Measurements on SnAg3 (Pmmn) find a = 4.78, b = 5.968, c = 5.184 Å (diffraction, on the paper's own axes). Measurements on unstrained SnAg3 (Pmmn) find a density of 9.83 g/cm³ (aged filings). Within PBE, epsilon-SnAg3 in Pmmn (-1.5% equibiaxial strain in (001)) is found to have a lattice parameter along the a axis of 4.815 Å, a cell length b of 5.998 Å, a lattice parameter c of 5.346 Å, a calculated density of 9.514 g/cc, a mean distance to the closest neighbouring atom of 2.969 Å and a shortest Sn–neighbor distance in the first coordination shell of 2.986 Å.